crystal; space group; system; experiment; functional; largest local magnetic moment (spin contribution) [Bohr magnetons]
CrAlF6; Fm-3m, cubic; -; -; hybrid DFT (HSE06); 2.841
ferrous oxide; I4/mmm, tetragonal; fixed FeN cell; FeO (Fm-3m): ordered moment 4.03 μB (for Fe, for the composition Fe₀.₉₉O, at 8 K, by neutron diffraction, on a powder); HSE03; 3.650